Task: estimate the PBEsol+D3(BJ) result for a neutral Zn vacancy (site 4 of 4) in Zn4S3Se in P3m1 (32-atom supercell) (remark: doubtful: the moment doesn't fit the electron count, so bands are partly filled on this k-mesh).
Answer: total spin moment m_s of the cell 0.768 Bohr magnetons and largest local spin magnetic moment μ_spin 0.161 Bohr magnetons

Q: What does LDA give for the (11-20) surface plane of NiCuIn in P3m1 (thickness t = 8.7 Å) (remark: doubtful: it includes the strain energy of another functional's geometry)?
A: The γ_surf is 1.43 J/m2.

Task: estimate the HSE06@PBE result for 2H-tungsten diselenide.
Answer: calculated band gap 1.43 eV
As measured, it has a band gap of 1.2 eV (2H).

Task: estimate the MACE-MPA-0 (machine-learned potential) result for antiperovskite Ca3NBi in Pm-3m.
Answer: average volume per atom 23.8 A^3/atom
In experiments on it, the volume is 23.36 Å³/atom (diffraction).

Q: What does PBEsol give for a neutral P vacancy (site 4 of 5) in InGa4P5 in Cm (30-atom supercell) (remark: doubtful)?
A: The total spin moment m_s of the cell is 0.112 Bohr magnetons and the largest local spin magnetic moment μ_spin is 0.016 Bohr magnetons.

Task: estimate the PBE+D3 result for I at the Te position (site 1 of 6) in BiSb5Te6 in P3m1 (1 of 18 replaced).
Answer: calculated energy gap between occupied and unoccupied states 0.000 eV

Q: What does PBE give for neutral antisite In on the Sb sublattice in In3As2Sb in P3m1 (pure-element reservoirs, 24-atom supercell) (remark: doubtful: it includes the strain energy of another functional's geometry)?
A: The defect formation energy is 0.98 eV.

Task: estimate the PBEsol result for Te at the Br position in gold(I) bromide (AuBr) in Fddd (+2% biaxial strain in the (110) plane, 1/16 doping) (remark: doubtful: it includes the strain energy of another functional's geometry).
Answer: energy of substitution 1.05 eV

Q: What does PBE give for In2GaP3 in I-4m2?
A: The average volume per atom is 24.5 A^3/atom.

Task: estimate the WC result for Al3GaN4 in P-43m (remark: doubtful: it includes the strain energy of another functional's geometry).
Answer: ΔE_mix vs. F-43m AlN and F-43m GaN 0.065 meV atom⁻¹

Task: estimate the LDA result for Cd4STe2Se in Pmm2.
Answer: E_form -0.46 eV/atom

Task: estimate the PET-OMat-S (machine-learned potential) result for Sn3CGe2 in P3m1.
Answer: average volume per atom 25.3 A^3/atom

Task: estimate the r2SCAN result for the (110) surface plane of GeSiO4 in C2221 (thickness t = 15.0 Å).
Answer: calculated band gap 5.03 eV

Task: estimate the PBE result for neutral antisite Nb on the Zr sublattice in ZrNbO4 in P-4m2 (24-atom supercell) (remark: doubtful).
Answer: density of states within about 0.4 eV of the Fermi energy 0.663 states/eV per atom

Task: estimate the LDA result for the (10-10) surface plane of VMoN2 in P-3m1 (thickness t = 4.8 Å) (remark: doubtful: it includes the strain energy of another functional's geometry).
Answer: γ_surf 2.64 J/m2

Task: estimate the PBEsol result for Sc3AlN4 in Pmmm.
Answer: E_form -1.83 eV/atom